| Compound | Symmetry | Case | Theory | Remark | Result |
|---|---|---|---|---|---|
| Zr3O3N2(023) surface | #63 | - | r2SCAN+rVV10 | - | surface energy 1.35 J/m2 |
| Sc32GaSb31 (scandium gallium antimonide) | #229 | spin polarization neglected | r2SCAN | - | density 5.78 g/cm³; cohesive energy 3.96 eV/atom; states at Fermi level 0.889 per eV per atom |
| brownmillerite-type Ca2Al2O5 | - | - | HSE06 | - | calculated band gap 5.30 eV |
| PrAsO4 | I41/a | - | the Hubbard-I limit (on PBEsol, with multiplets scaled to measurement) | - | f ion's valence in the Hubbard-I limit 3; energy to bring an electron from the filled bands into the f shell, in the Hubbard-I limit 5.8 eV |
| intermetallic Gd2Os | #225 | - | r2SCAN+rVV10 | - | density 10.87 g/cm³; energy above competing phases 85 meV/atom; cohesive energy 5.82 eV/atom; states at Fermi level 0.52 per eV per atom |
| YWB4 | Pbam | - | r2SCAN | - | bulk modulus 229 GPa |
| CaIr2O6 (calcium iridium oxide) | #162 | - | r2SCAN | - | density 7.46 g/cm³; energy above competing phases 15 meV/atom; cohesive energy 5.11 eV/atom |
| Ga2SiTe(110) surface | #122 | - | r2SCAN | on (110), next to Ga and Si | energy of H2's fragments side by side in r2SCAN -1.08 eV |